Simulation summary

- B4 Hf1 O8 (P-31m, no. 162), temperature: 300: Boltzmann equation in PET-MAD, on a structure that the potential relaxed and DFT didn't directionally averaged lattice contribution to the thermal conductivity at 300 K (MLFF + BTE) 14.27 W/(m K), κph at 300 K along the most thermally conductive direction, from the BTE using a machine learning potential (MLP) 14.74 W/(m K), κL along the lowest-κ direction at 300 K (MLIP, BTE) 14.04 W/(m K), κL anisotropy (max/min) at 300 K from the phonon BTE with an ML potential 1.05, mean lattice contribution to the thermal conductivity at 300 K with all elements monoisotopic (Boltzmann equation, machine-learnt potential) 14.52 W/(m K), phonon ⟨Γ/ω⟩ at 300 K (MLIP, BTE) 1.02 %
- Ba3 N8 Si2 Ta2 (Pca21, no. 29): r2SCAN meta-GGA E_f -1.3 eV atom⁻¹
- Ag1 Cu1 Ge1 Mg1 Te4 (I-4, no. 82): r2SCAN meta-GGA crystallographic density Dx 5.36 g/cm^3, atomisation energy per atom 2.99 eV atom⁻¹
- intermetallic NiZnAl4 (P4/nbm, no. 125), (110) slab, non-spin-polarized: r2SCAN meta-GGA E_surf 1.1 J m-2
- Cr4Ti5GeO18 (P1): r²SCANh calculated Eg^dir 2.84 eV, calculated Eg^SOC 2.75 eV, crystallographic density Dx 4.76 g/cm^3, signed distance to the hull of all other phases (positive above) 29 meV per atom
- Bi1 C1 F1 O3 (Amm2, no. 38), (120) slab: r²SCAN+rVV10 E_surf 0.7 J m-2
- Ba3 Br2 Si1 Te4 (Cmc21, no. 36), temperature: 300: Boltzmann equation in the hybrid HSE06 average κL at 300 K (HSE06, BTE) 0.65 W/(m K), smallest principal value of the HSE06 BTE lattice thermal conductivity tensor at 300 K 0.53 W/(m K), max/min LTC anisotropy at 300 K (DFT-HSE06 + BTE) 1.63, HSE06 mean relative line width of the phonon modes at 300 K from the Peierls-Boltzmann equation 2.85 %, coherence fraction κC/κL at 300 K (HSE06, BTE) 21.21 %
- Mo3C2 (molybdenum carbide) (C2/m, no. 12): DFT-LDA net magnetization 0.0 Bohr magnetons per atom
- α-PbO2-type SnO2: HSE06 hybrid DFT calculated Eg^dir 3.22 eV, crystallographic density Dx 7.07 g/cm^3, signed distance to the hull of all other phases (positive above) 19 meV per atom [experiment: SnO2 (Pbcn): band gap = 3.74 eV (film, optical transmission); SnO2 (cassiterite, P42/mnm): density = 7.02 g/cm³ (mean value for mineral)]
- As2 La4 Nd1 O6 P2 Ru4 (I4/mmm, no. 139): DFT (PBEsol) crystallographic density Dx 7.19 g/cm^3, signed distance to the hull of all other phases (positive above) 47 meV per atom, D(EF) 0.29 per eV per atom
- As1 Hg1 P1 (R3m, no. 160): HSE06 hybrid DFT calculated energy gap 0.9 eV
- AgS (silver sulfide) (F-43m, no. 216): r2SCAN meta-GGA cell volume per atom 23 A^3/atom
- Fe3 Ge2 O8 (Cmce, no. 64): r²SCAN+U G-modulus 72 GPa, modulus of elasticity 187 GPa
- TiO(SeO3) (P212121): r²SCAN+rVV10 crystallographic density Dx 4.09 g/cm^3, atomisation energy per atom 5.24 eV atom⁻¹
- In2Ti9N8 (indium titanium nitride) (P-3m1, no. 164): DFT (PBEsol) net magnetization 0.0 Bohr magnetons per atom
- Ra4Pb3Sn (Pmm2): r2SCAN meta-GGA incompressibility 25 GPa
- BeAlSiO3N (P21/m), temperature: 300, grain: 20: r2SCAN meta-GGA lattice contribution to the thermal conductivity at 300 K, maximized over direction (Boltzmann equation, r2SCAN functional) 126.52 W/(m K), isotopically pure average lattice thermal conductivity at 300 K (r2SCAN, BTE) 79.34 W/(m K), four-phonon scattering rate of heat-carrying phonons normalized to their total rate at 300 K (Boltzmann equation, r2SCAN functional) 3.0 %, thermal-conductivity-weighted median phonon mean free path at 300 K from r2SCAN BTE calculations 105.7 nm, r2SCAN phonon thermal conductivity in the a direction at 300 K from Boltzmann transport theory 52.57 W/(m K), lattice contribution to the thermal conductivity along b at 300 K (Boltzmann transport, r2SCAN meta-GGA) 126.52 W/(m K)
- delafossite CuInO2 (R-3m): r²SCAN+rVV10 cell volume per atom 14 A^3/atom [experiment: volume = 13.60 Å³/atom (diffraction)]
- ordered CaMg0.5Zn0.5 (Fm-3m, no. 225): r2SCAN meta-GGA calculated energy gap 0.0 eV
- ThTiO4 (I41/a): DD-r²SCANH with spin-orbit coupling calculated energy gap 6.1 eV
- Os2TiAl (P63/mmc), (0001) surface: r2SCAN meta-GGA E_surf 1.8 J m-2
- CaCl2O2 (P-3m1): the Bethe-Salpeter equation for an X-ray absorption spectrum (on r²SCAN's bands) Bethe–Salpeter O 1s photoabsorption cross section at the lowest-energy peak 4.59 Mb
- As4 Ga2 Ge1 Zn1 (I-42m, no. 121), start: r²SCAN, carriers: electrons: G₀W₀@r²SCAN, with spin-orbit coupling where it matters, averaged at 300 K, over all directions mean effective mass of conduction electrons from one-shot GW 0.09 m_0
- CuCdBS3 (Cc): r²SCAN+rVV10 calculated energy gap 1.5 eV